Calculated properties

The (130) surface of LaSc2O4 (space group Cmcm) was studied in r2SCAN+rVV10, where its surface energy γ equals 1.16 J/m^2.
Nd$_{3}$FeGaSe$_{7}$ (space group P6$_{3}$, #173) was studied in r2SCAN (remark: 4f moments left out; the magnetic order is undecided), where its magnetization M equals 0.00 Bohr magnetons per atom.
Within r2SCANh, Zn$_{7}$BeTi$_{8}$N$_{16}$ (space group P1, #1) is found to have a formation enthalpy of -1.13 eV per atom.
Ag$_{2}$BeSnTe$_{4}$(102) (space group I$\bar{4}$2m, #121) (slab: large) was studied in the study of adsorption in HSE06 (starting from r2SCAN's structures), where its E$_{ads}$ of CO (HSE06) equals -0.65 eV.
Within evGW0, SrLaAgS$_{3}$ (space group C2/m, #12) is found to have a calculated VBM–CBM gap of 2.45 eV.
A neutral Au vacancy defect (Vac$_{Au}$) in BaAu$_{2}$ (space group P6/mmm, #191) (μ_Au at the Au-rich limit) was studied in r2SCAN, where its energy of formation equals 0.97 eV.
Ti$_{2}$ReB$_{2}$(201) (space group P4/mbm, #127) was studied in r2SCAN, where its non-dissociative H$_{2}$ adsorption energy with the r2SCAN functional equals -0.25 eV.
Ag$_{23}$Cu(PO$_{4}$)$_{8}$ (space group I$\bar{4}$, #82) was studied in r2SCANh, where its atomic volume equals 13.5 Å³ per atom.
Within r2SCAN+rVV10, TaSbO$_{4}$ (space group Pbcn, #60) is found to have a formation enthalpy of -2.33 eV per atom.
Within r2SCAN, Cr$_{7}$OsN$_{16}$ (space group Pm, #6) is found to have a formation enthalpy of -0.20 eV per atom.
Within HSE06, CaSb$_{2}$Te$_{4}$ (space group R$\bar{3}$m, #166) is found to have a calculated VBM–CBM gap of 1.25 eV.
HfZr26P27 (space group Fm-3m) was studied in r2SCAN, where its modulus of rigidity equals 83 GPa and its elastic modulus (E) equals 209 GPa.
Within r2SCAN+rVV10, ScAlCO (space group P63mc) is found to have a magnetization M of 0.00 Bohr magnetons per atom.
NaCuS2 (space group P21/c) was studied in r2SCAN+rVV10, where its modulus of rigidity equals 17 GPa and its elastic modulus (E) equals 44 GPa.
MgHg$_{2}$Se$_{2}$S (space group Cmc2$_{1}$, #36) was studied in HSE06, where its calculated smallest direct gap equals 1.25 eV, its bandgap calculated with spin–orbit coupling (SOC) equals 1.17 eV, its D$_{calc}$ equals 6.29 g/cc and its formation energy ΔE$_{cp}$ relative to the most competing phases equals 56 meV/atom.
Ag$_{20}$Au$_{15}$Ga (space group Pmm2, #25) was studied in r2SCAN, where its formation enthalpy equals -0.06 eV per atom.
NaBaGaS$_{3}$ (space group Pnma, #62) was studied in PBEsol ΔSCF, scaled to measurement, where its est. first 4f-to-5d transition energy of Ce(III) in absorption equals 3.21 eV.
Within a learned potential, on slabs that it relaxed and DFT didn't, Y$_{2}$AuGa$_{3}$ (space group P3m1, #156) is found to have a Wulff-averaged surface energy from slabs optimized by a machine learning interatomic potential without DFT relaxation of 1.47 J/m^2, a Wulff area fraction of the main facet family from slabs relaxed with a machine-learning potential but not with DFT of 28 %, an equilibrium morphology flatness from MLFF-optimised slabs without DFT re-optimisation of 1.193, a Wulff shape elongation (MLIP-relaxed slabs, no DFT relaxation) of 1 and an ECS sphericity from MLFF-relaxed slabs without DFT relaxation of 0.96.
Within r2SCAN, interstitial Co (Co$_{i}$) in NbSiO$_{4}$ (space group I4$_{1}$/amd, #141) is found to have an interstitial cobalt binding energy of -3.90 eV, a ΔV on adding one Co atom of 11.0 Å³ and a net spin moment change of the simulation cell after inserting one cobalt atom of 1 Bohr magnetons.
Within HSE06, alpha-NaFeO2-type SrHfN2 (space group R-3m) is found to have a calculated smallest direct gap of 1.85 eV and a bandgap calculated with spin–orbit coupling (SOC) of 1.13 eV.
Within r2SCAN, ilmenite NaBiO$_{3}$ (space group R$\bar{3}$, #148) is found to have a magnetization M of 0.00 Bohr magnetons per atom.
orpiment (As$_{2}$S$_{3}$) was studied in the single-layer tool (HSE06, on r2SCAN+D4's structure), where its isolated monolayer bandgap (HSE06) equals 3.21 eV.
CaNi$_{2}$Sn (space group Pmma, #51) was studied in r2SCAN (remark: the magnetic order is undecided), where its largest site-resolved magnetic moment equals 0.08 Bohr magnetons, its magnetisation μ$_{0M}$ equals 0.02 T and its E(lowest non-FM order) − E(FM) equals 0.0 meV per magnetic atom.
Within RPBE, TaW$_{2}$B$_{4}$(112) (space group Immm, #71) is found to have an E$_{ads}$(O) from RPBE of -0.87 eV, a *CO adsorption energy ΔE from RPBE of -1.47 eV and a difference in adsorption energy (O minus CO) calculated with the RPBE functional of 0.60 eV.